Calculated properties

| Crystal | Space group | Case | Functional | Remark | Result | observed |
|---|---|---|---|---|---|---|
| Pt2Sn3 | P6_3/mmc, hexagonal | - | DFT (PBEsol) | - | DOS near E_F (about ±0.2 eV) 0.335 states/eV per atom | - |
| C6H22F4N2Sn | P-1, triclinic | - | r²SCAN+D3(BJ) | doubtful | directionally averaged hole effective mass (harmonic mean) 6.117 m0 | - |
| IrO8SSe | Cm, monoclinic | - | rev-vdW-DF2 | - | formation energy per atom -0.80 eV per atom | - |
| Br2Cl4K2Mn | I4/mmm, tetragonal | +2.4% uniaxial strain along [001], other dimensions held | DFT (PBEsol) | doubtful | directionally averaged hole effective mass (harmonic mean) 1.255 m0 | - |
| silicon diselenide | P-3m1, trigonal | +0.75% biaxial strain in the (0001) plane | HSE06+D3 | - | calculated energy gap 1.17 eV | unstrained SiSe2 (phase not stated): band gap 2.4 eV |
| chalcopyrite silver aluminum diselenide | - | +1% biaxial strain in the (001) plane, other dimensions held | hybrid DFT (HSE06) | - | calculated energy gap 2.27 eV | unstrained AgAlSe2 (chalcopyrite, I-42d): band gap 2.55 eV |
| lithium hexafluoroantimonate(V) | Fm-3m, cubic | - | hybrid DFT (HSE06) | - | calculated minimum direct energy gap 6.898 eV | - |
| MnPt2Al | Cmmm | - | hybrid DFT (HSE06) | not the ground state | average volume per atom 14.8 A^3/atom | - |
| FePd5Sb | P4/mmm, tetragonal | -2.25% uniaxial strain along [110], other dimensions held | HSEsol | - | DOS near E_F (about ±0.4 eV) 0.196 states/eV per atom; maximum local spin moment 3.916 μB | - |
| Bi2S3 | Pccn | +0.8% biaxial strain in the (001) plane | DFT (r2SCAN) | - | unit-cell edge length a 5.664 angstrom; lattice constant b 15.88 angstrom; unit-cell parameter c 6.609 angstrom; ρ 5.744 g/cm^3; mean nearest-neighbour (NN) spacing 2.592 angstrom; shortest Bi–neighbor distance in the first coordination shell 2.577 angstrom | unstrained Bi2S3 (orthorhombic, Pnma): density 6.78 g/cm³ (298 K) |
| chalcopyrite-type CuN2P | - | +1.6% biaxial strain in the (100) plane | GLLB-SC | - | average electron effective mass 0.41 m0 | - |
| NiPt3 | P4/mmm, tetragonal | -0.8% uniaxial strain along [001] | PBEsol+DMFT | - | largest local d moment surviving at long times in the paramagnet 0.330 μB; maximum instantaneous local moment of a d shell 1.061 μB; quasiparticle mass enhancement 1.297 | - |
| Al2LaLuO6 | P4/mmm, tetragonal | - | DD-r²SCANH | - | calculated minimum direct energy gap 5.950 eV | - |
| Bi5InZr3 | P6/mmm, hexagonal | - | DFT (PBEsol) | - | average volume per atom 30.3 A^3/atom | - |
| AgAl4CoRh2 | R-3m, rhombohedral | - | optB88-vdW | - | DOS near E_F (about ±0.2 eV) 0.502 states/eV per atom | - |
| C6H8Cl2N2Pt | P2/c, monoclinic | - | hybrid DFT (HSE06) | doubtful | directionally averaged hole effective mass (harmonic mean) 0.668 m0 | - |
| Cd2Cs4Mg2PSb3 | Fmm2, orthorhombic | at 1.5 GPa | vdW-DF2 | - | calculated minimum direct energy gap 0.402 eV | - |
| Ca2TaN3 | C2/m | - | hybrid DFT (HSE06) | - | calculated energy gap 1.84 eV | - |
| Ga2PdPtV2 | P-6m2, hexagonal | - | DFT (PBEsol) | not the ground state; doubtful | lowest zone-center optical phonon frequency (negative if imaginary) 54.32 cm⁻¹ | - |
| Ni5Pd5Ta2 | Pmmm, orthorhombic | -1% uniaxial strain along [010] | BEEF-vdW | - | average volume per atom 14.0 A^3/atom | - |
| CoNi5 | C2/m, monoclinic | -2% biaxial strain in the (001) plane | optB88-vdW | - | magnetic moment per atom 0.77 μB per atom | - |
| Cu5Ir | Amm2 | - | PET-OMat-S (machine-learned potential) | - | Voigt–Reuss–Hill shear modulus 47.41 GPa; VRH-averaged elastic modulus E 129.9 GPa; Poisson's ratio (Voigt–Reuss–Hill average) 0.370; v_L (polycrystal) 4.504 km/s; isotropic aggregate V_S 2.043 km/s; Debye temperature derived from elastic moduli 296.1 K | - |
| CdPb2SnTe4 | Cccm, orthorhombic | -0.8% uniaxial strain along [100] | DFT (PBEsol) | - | average volume per atom 31.1 A^3/atom | - |
| B2 PdTi | Pm-3m, cubic | - | r²SCAN-L | - | average volume per atom 15.9 A^3/atom | volume 16.08 Å³/atom (diffraction) |